Computed values

crystal; space group; system; functional; atomic volume [Å³ per atom]; expt.
La₃Ge; No. 221; -; DFT-PBE; 29; -
Tc2Al2GeSi; P4mm; -; DFT-r2SCAN; 14; -
LaNiAsO; No. 129; -; DFT-PBE; 18; -
CuAu-ordered CuAlSe₂; -; -; HSE06+D3; 21; CuAlSe2 (I-42d): volume = 21.54 Å³/atom (diffraction)
HfZr₂; No. 191; -; DFT-r2SCAN; 23; -
Tl₃GaS₃; No. 36; non-spin-polarized; optB86b-vdW; 27; -
PdS₆Cl₂; No. 14; -; vdW-DF3-opt2; 27; -
K₂SiAs₂; No. 72; -; r2SCAN+rVV10; 29; -